{"formula": "Ru3PtPdNi7", "sg": "Pmmm", "case": "on the lattice of Fe3PtPdNi7", "xc": "PBEsol+SOC", "density of states within about 0.4 eV of the Fermi level [states/eV per atom]": 1.662}
{"formula": "intermetallic Pd3Au8", "sg": "No. 12", "xc": "MS-PBEl", "density of states within about 0.4 eV of the Fermi level [states/eV per atom]": 0.335}
{"formula": "ScFeSb (scandium iron antimonide)", "sg": "No. 186", "case": "magnetic ordering: ferromagnetic", "xc": "SOGGA", "density of states within about 0.4 eV of the Fermi level [states/eV per atom]": 0.999, "spin polarisation near the Fermi level [%]": -43.90, "largest spin moment on one atom [μB]": 1.480}
{"formula": "K2NaYb3S6", "sg": "C2/m", "xc": "HSE12", "remark": "doubtful: a missing or small moment may come from starting with too little spin, or none", "density of states within about 0.4 eV of the Fermi level [states/eV per atom]": 0.485}
{"formula": "ordered RhAl1.5In1.5", "sg": "No. 26", "xc": "v2-sregTM", "density of states within about 0.4 eV of the Fermi level [states/eV per atom]": 0.360}
{"formula": "Sc6IrTeSe", "sg": "No. 190", "xc": "MGGAC", "density of states within about 0.4 eV of the Fermi level [states/eV per atom]": 0.908}
{"formula": "MgNi2O5 (magnesium nickel oxide)", "sg": "No. 63", "case": "antiferromagnetic order between adjacent (110) planes", "xc": "PBEsol", "density of states within about 0.4 eV of the Fermi level [states/eV per atom]": 0.547, "largest spin moment on one atom [μB]": 0.635, "energy relative to the ferromagnetic start [meV per Ni atom]": -11.51}
{"formula": "Ti2Co2SiGe", "sg": "Pm", "case": "Pm order with 58% unlike pairs", "xc": "HSE12s", "density of states within about 0.4 eV of the Fermi level [states/eV per atom]": 0.472}
{"formula": "SnIn4Te7 (tin indium telluride)", "sg": "No. 164", "xc": "HSE06", "density of states within about 0.4 eV of the Fermi level [states/eV per atom]": 0.197}
{"formula": "LuNi6Se8 (lutetium nickel selenide)", "sg": "No. 225", "case": "constrained to the LuCu6Se8 lattice", "xc": "HSE06", "density of states within about 0.4 eV of the Fermi level [states/eV per atom]": 0.482}
{"formula": "GaBN2", "sg": "P-6m2", "xc": "rev-vdW-DF2", "density of states within about 0.4 eV of the Fermi level [states/eV per atom]": 0.071}
{"formula": "Mo4Cr3WMn4Mg4", "sg": "No. 215", "xc": "AM05", "remark": "doubtful", "density of states within about 0.4 eV of the Fermi level [states/eV per atom]": 0.742, "spin polarisation near the Fermi level [%]": -40.22, "largest spin moment on one atom [μB]": 2.002}
{"formula": "CsCl-type MnRh", "case": "parallel spin alignment", "xc": "HSE06", "density of states within about 0.4 eV of the Fermi level [states/eV per atom]": 0.682, "spin polarisation near the Fermi level [%]": 46.64, "largest spin moment on one atom [μB]": 4.017, "measured": "MnRh (tetragonal CuAu (L1_0) type, P4/mmm): ordered moment = 2.3 μB (for Mn, 77 K, neutron diffraction)"}
{"formula": "IrPtCo6Si4 (iridium platinum cobalt silicide)", "sg": "No. 6", "xc": "LDA", "density of states within about 0.4 eV of the Fermi level [states/eV per atom]": 0.906, "spin polarisation near the Fermi level [%]": -9.62, "largest spin moment on one atom [μB]": 0.426}
{"formula": "intermetallic Sc2RuAu", "sg": "No. 225", "xc": "TASK", "density of states within about 0.4 eV of the Fermi level [states/eV per atom]": 0.483}
{"formula": "TiTaO4 (titanium tantalum oxide)", "sg": "No. 13", "xc": "r2SCAN", "density of states within about 0.4 eV of the Fermi level [states/eV per atom]": 0.287, "spin polarisation near the Fermi level [%]": 93.42, "largest spin moment on one atom [μB]": 0.813}
{"formula": "intermetallic Zr4PtIn2Ga", "sg": "No. 107", "xc": "HSE06", "density of states within about 0.4 eV of the Fermi level [states/eV per atom]": 0.540}
{"formula": "ordered Mo0.5W0.5Si2", "sg": "No. 129", "xc": "r2SCAN", "density of states within about 0.4 eV of the Fermi level [states/eV per atom]": 0.088}
{"formula": "Cr4AgHgSe8 (chromium silver mercury selenide)", "sg": "No. 216", "xc": "LDA", "density of states within about 0.4 eV of the Fermi level [states/eV per atom]": 0.333, "spin polarisation near the Fermi level [%]": 69.11, "largest spin moment on one atom [μB]": 2.745}
{"formula": "HfZrV6Ge4 (hafnium zirconium vanadium germanide)", "sg": "No. 38", "xc": "HISS", "density of states within about 0.4 eV of the Fermi level [states/eV per atom]": 0.275}
{"formula": "BaTiRuO6 (barium titanium ruthenium oxide)", "sg": "No. 162", "case": "at a pressure of 4.5 GPa", "xc": "OFR2", "density of states within about 0.4 eV of the Fermi level [states/eV per atom]": 0.720}
{"formula": "Mn4Ru8SbAs3", "sg": "No. 221", "xc": "r2SCAN", "density of states within about 0.4 eV of the Fermi level [states/eV per atom]": 0.518, "spin polarisation near the Fermi level [%]": 88.20, "largest spin moment on one atom [μB]": 3.717}
{"formula": "C12H8N2Te4", "sg": "No. 2", "xc": "LDA", "density of states within about 0.4 eV of the Fermi level [states/eV per atom]": 0.098}
{"formula": "Hf7AlC2N2", "sg": "No. 25", "case": "at a pressure of 4 GPa", "xc": "r2SCAN", "density of states within about 0.4 eV of the Fermi level [states/eV per atom]": 0.440}
{"formula": "ordered Zr0.75Ti0.25Sb", "sg": "No. 164", "xc": "mBEEF", "density of states within about 0.4 eV of the Fermi level [states/eV per atom]": 0.568}
{"formula": "intermetallic Pd5CoCu4Bi2", "sg": "No. 8", "xc": "r2SCAN", "density of states within about 0.4 eV of the Fermi level [states/eV per atom]": 0.458, "spin polarisation near the Fermi level [%]": -16.54, "largest spin moment on one atom [μB]": 2.081}
{"formula": "SrAg2BiF8 (strontium silver bismuth fluoride)", "sg": "No. 2", "xc": "N12", "density of states within about 0.4 eV of the Fermi level [states/eV per atom]": 0.537}
{"formula": "NbRe3S2Se6", "sg": "No. 187", "xc": "LDA", "density of states within about 0.4 eV of the Fermi level [states/eV per atom]": 0.856, "largest spin moment on one atom [μB]": 0.001}
{"formula": "intermetallic IrCo6Ni5", "sg": "No. 65", "xc": "r²SCAN+rVV10", "density of states within about 0.4 eV of the Fermi level [states/eV per atom]": 0.854, "spin polarisation near the Fermi level [%]": -61.67, "largest spin moment on one atom [μB]": 2.016}
{"formula": "Sr2LaFe3O9 (strontium lanthanum iron oxide)", "sg": "No. 164", "xc": "vdW-DF-cx", "density of states within about 0.4 eV of the Fermi level [states/eV per atom]": 0.329, "spin polarisation near the Fermi level [%]": -46.78, "largest spin moment on one atom [μB]": 2.823, "measured": "Sr2LaFe3O9 (P-3c1): ordered moment = 3.28 μB (for Fe, 5 K, neutron powder diffraction)"}
{"formula": "Ge5Te6", "sg": "R-3m", "xc": "optB88-vdW", "density of states within about 0.4 eV of the Fermi level [states/eV per atom]": 0.502}
{"formula": "LaNiNb2O7Br", "sg": "No. 123", "xc": "PBEsol", "density of states within about 0.4 eV of the Fermi level [states/eV per atom]": 0.167}